{"compound": "Nb2CaS6", "space_group": "C2/m, no. 12", "system": "uniaxial strain ε = -2% along [100]", "method": "BLYP", "calculated Eg^dir [eV]": 1.042}
{"compound": "HgLiRbSe2", "space_group": "I-4m2, no. 119", "method": "vdW-DF3-opt2", "formation energy per atom [eV per atom]": -0.90}
{"compound": "Pd2Ni2Ba2Sb3", "space_group": "I-4m2, no. 119", "method": "DFT-LDA", "density of states N(E) averaged over approximately EF ± 0.2 eV [states/eV per atom]": 0.591}
{"compound": "C6H12N2PdS4", "space_group": "P-1, no. 2", "system": "(100) plane strained biaxially by -2%", "method": "rVV10", "directionally averaged hole effective mass (harmonic mean) [m_e]": 2.379, "E(ε) − E(0) [meV per atom]": 0.447, "average of the two in-plane principal stresses (tension taken as positive) [GPa]": -0.283}
{"compound": "NbNi4Pd2Zn", "space_group": "P-4m2", "method": "DFT (PBEsol)", "density of states N(E) averaged over approximately EF ± 0.2 eV [states/eV per atom]": 0.747}
{"compound": "MnS6F2", "space_group": "C2/m, no. 12", "system": "(010) plane strained biaxially by -3.6%", "method": "r²SCAN+rVV10", "maximum first-shell Mn–neighbour separation r_max [Å]": 2.129, "out-of-plane strain ε⊥ for the (010) orientation [%]": 3.509}
{"compound": "ordered Mg0.25Hg0.75Se", "space_group": "C2/m, no. 12", "method": "hybrid DFT (HSE06)", "calculated Eg^dir [eV]": 1.241}
{"compound": "A15 PtNb3", "space_group": "Pm-3n, no. 223", "method": "DFT (PBEsol)", "density of states N(E) averaged over approximately EF ± 0.2 eV [states/eV per atom]": 1.265, "VRH shear modulus G [GPa]": 89.37, "Hill-averaged Young's modulus [GPa]": 236.7, "C11 [GPa]": 410.8, "C12 [GPa]": 131.8, "C44 [GPa]": 65.82}
{"compound": "CSi4", "space_group": "Imm2, no. 44", "system": "(001) plane strained biaxially by +4.5%", "method": "DFT-LDA", "remark": "doubtful: the k-mesh, or the interpolation on it, may be too coarse", "density of states N(E) averaged over approximately EF ± 0.2 eV [states/eV per atom]": 0.047}
{"compound": "monoclinic wolframite-type WCuO4", "space_group": "P2/c, no. 13", "observed": "WCuO4 (triclinic cuproscheelite, P-1): ordered moment = 0.67 μB (for Cu)", "method": "HSE12", "remark": "not the ground state", "largest atomic spin magnetic moment [μ_B]": 0.820}
{"compound": "RuNb3Hf2N6", "space_group": "Amm2, no. 38", "method": "hybrid DFT (HSE06)", "density of states N(E) averaged over approximately EF ± 0.4 eV [states/eV per atom]": 0.288}
{"compound": "Pb4Fe3O8Br", "space_group": "P4/mmm", "system": "at 3 GPa", "observed": "Pb4Fe3O8Br (P4/mmm) at ambient pressure: ordered moment = 4.01 μB (for Fe, 10 K, neutron powder diffraction)", "method": "DFT (PBEsol)", "density of states N(E) averaged over approximately EF ± 0.4 eV [states/eV per atom]": 0.407, "spin polarisation near the Fermi level [%]": -67.06, "largest atomic spin magnetic moment [μ_B]": 3.498}
{"compound": "ScTaS4", "space_group": "P2/m", "method": "HSE06+D3", "minimum first-shell coordination distance d_min of Ta [Å]": 2.411, "maximum first-shell Ta–neighbour separation r_max [Å]": 2.464}
{"compound": "Mg3WN4", "space_group": "C2/m", "system": "+1% biaxial strain in the (001) plane, other dimensions held", "method": "RS-DDH", "calculated Eg^dir [eV]": 4.136}
{"compound": "CuSbF6", "space_group": "Fm-3m, no. 225", "method": "DFT-LDA", "volume [Å3/atom]": 15.5}
{"compound": "Ba4SiGe3", "space_group": "Cm", "system": "+1.6% uniaxial strain along [010]", "method": "DFT (r2SCAN)", "unit cell dimension a [Å]": 10.13, "b [Å]": 8.685, "lattice parameter c [Å]": 6.525, "mass density [g/cm3]": 4.993, "mean nearest-neighbor separation [Å]": 3.028, "minimum first-shell coordination distance d_min of Ge [Å]": 2.587}